| crystal | space group | case | observed | method | result |
|---|---|---|---|---|---|
| ordered Cd0.25Zn0.75S0.5Te0.5 | Cmm2, no. 35 | -1% biaxial strain in the (010) plane | - | DFT (r2SCAN) | lattice constant a 8.197 Å; lattice constant b 8.439 Å; lattice constant c 5.774 Å; density 5.221 g/cm³; mean distance to the nearest neighbour 2.462 Å; shortest distance from Cd to its first shell of neighbours 2.564 Å |
| Li2Ti3NbO8 | R-3m, no. 166 | - | - | DFT (PBE) | lattice constant a 6.028 Å; lattice constant c 14.78 Å; density 4.052 g/cm³; mean distance to the nearest neighbour 2.018 Å |
| Ti5Al2C3 MAX phase | - | +0.5% uniaxial strain along [0001] | unstrained Ti5Al2C3 (R-3m): a = 3.064, c = 48.23 Å (powder, X-ray diffraction) | DFT (PBE) | lattice constant a 3.072 Å; lattice constant c 48.81 Å; density 4.111 g/cm³; mean distance to the nearest neighbour 2.264 Å; shortest distance from C to its first shell of neighbours 2.075 Å; longest distance from C to its first shell of neighbours 2.198 Å |
| WRe3B8 | Imm2, no. 44 | - | - | DFT (PBEsol) | lattice constant a 2.891 Å; lattice constant b 15.05 Å; lattice constant c 5.014 Å; density 12.62 g/cm³; mean distance to the nearest neighbour 1.944 Å; shortest distance from Re to its first shell of neighbours 2.212 Å |